Within SG4, tetragonal Ti3GaN [P4/mbm, #127] is found to have a N(E) within ~0.2 eV of EF of 0.767 states/eV per atom. A (010)-oriented surface of monoclinic Zr2Ti2C3 [C2/m, #12] (4.8 Å slab) was studied in vdW-DF3-opt1, where its N(E) within ~0.2 eV of EF equals 0.643 states/eV per atom. Within r2SCAN-L, orthorhombic TaPd2 [Immm, #71] is found to have a N(E) within ~0.2 eV of EF of 0.583 states/eV per atom and an average electron speed at the Fermi level of 5.128 10⁵ m/s. A (010)-oriented surface of monoclinic ScPdAu4 [C2/m, #12] (12.9 Å slab) was studied in HSE06, where its N(E) within ~0.2 eV of EF equals 0.344 states/eV per atom. A (001)-oriented surface of tetragonal SrNi4P2 [P42/mnm, #136] (5.2 Å slab) was studied in vdW-DF-cx (remark: doubtful), where its N(E) within ~0.2 eV of EF equals 0.778 states/eV per atom. A (110)-oriented surface of tetragonal Cu8In [I4/mmm, #139] (11.0 Å slab) was studied in r2SCAN, where its N(E) within ~0.2 eV of EF equals 0.313 states/eV per atom. Mn3Sn [P63/mmc] was studied in r2SCAN, where its N(E) within ~0.2 eV of EF equals 0.911 states/eV per atom, its spin polarization ratio near the Fermi energy equals -20.34 % and its maximum site-projected spin moment equals 2.851 μB. When Mn3Sn (P63/mmc) is measured, the ordered moment is 3 μB (for Mn, by neutron diffraction). Within r2SCAN+rVV10, a (100)-oriented surface of orthorhombic V5Ir [Cmmm, #65] (4.3 Å slab) is found to have a N(E) within ~0.2 eV of EF of 1.316 states/eV per atom. monoclinic Fe3Pt2Ni [C2/m, #12] was studied in TASK, where its N(E) within ~0.2 eV of EF equals 0.601 states/eV per atom, its spin polarization ratio near the Fermi energy equals -50.50 % and its maximum site-projected spin moment equals 3.263 μB. HfZr3VN5 [I4mm] was studied in PBEsol (remark: not the ground state), where its N(E) within ~0.2 eV of EF equals 0.481 states/eV per atom, its spin polarization ratio near the Fermi energy equals 26.05 %, its Hill shear modulus equals 151.9 GPa, its aggregate Young's modulus Y (VRH) equals 380.7 GPa, its elastic modulus C11 equals 454.9 GPa and its elastic modulus C12 equals 207.5 GPa. hexagonal Y3Au2Ag3 [P-62m, #189] was studied in r2SCAN+SOC, where its N(E) within ~0.2 eV of EF equals 0.519 states/eV per atom. A (10-11)-oriented surface of trigonal BaSi2 [P-3m1, #164] (11.6 Å slab) was studied in r2SCAN, where its N(E) within ~0.2 eV of EF equals 0.398 states/eV per atom. Within HISS, RhNi2Al3 [P4/mmm] is found to have a N(E) within ~0.2 eV of EF of 0.254 states/eV per atom. Within HSE06, a (100)-oriented surface of tetragonal Gd2Pd2In [P4/mbm, #127] (3.8 Å slab) (remark: doubtful) is found to have a N(E) within ~0.2 eV of EF of 0.582 states/eV per atom. The (001) surface of Ta3GeSi5 [C2] (19.8 Å film) was studied in rev-vdW-DF2, where its N(E) within ~0.2 eV of EF equals 0.524 states/eV per atom. Within r2SCAN, AuAg2SiSe4 [I-42m] is found to have a N(E) within ~0.2 eV of EF of 0.654 states/eV per atom. Within PBEsol, a (100)-oriented surface of orthorhombic Au5Ag2Al [Pbam, #55] (11.2 Å slab) (remark: doubtful) is found to have a N(E) within ~0.2 eV of EF of 0.277 states/eV per atom. Within HSE06, a (100)-oriented surface of tetragonal LaRhPdP2 [P4/nmm, #129] (4.2 Å slab) is found to have a N(E) within ~0.2 eV of EF of 0.556 states/eV per atom. Within HSE06, a (110)-oriented surface of tetragonal NbWMo3 [I4mm, #107] (8.9 Å slab) is found to have a N(E) within ~0.2 eV of EF of 0.611 states/eV per atom. Within LDA, a (010)-oriented surface of monoclinic LiAg3Ru2O6 [C2/m, #12] (4.4 Å slab) is found to have a N(E) within ~0.2 eV of EF of 0.501 states/eV per atom, a spin polarization ratio near the Fermi energy of -17.41 % and a maximum site-projected spin moment of 0.140 μB. Within HSE12, the (11-20) surface of BaSrZnAl [R3m] (8.9 Å film) is found to have a N(E) within ~0.2 eV of EF of 0.772 states/eV per atom. trigonal TiV3C2P2 [P3m1, #156] was studied in v2-sregTM, where its N(E) within ~0.2 eV of EF equals 0.366 states/eV per atom. Within HSE06, the (10-10) surface of Ti2TaZn6 [P6/mmm] (6.3 Å film) is found to have a N(E) within ~0.2 eV of EF of 0.556 states/eV per atom. Within r2SCAN, a (10-10)-oriented surface of hexagonal La6GaSn2 [P-62m, #189] (14.1 Å slab) is found to have a N(E) within ~0.2 eV of EF of 1.234 states/eV per atom.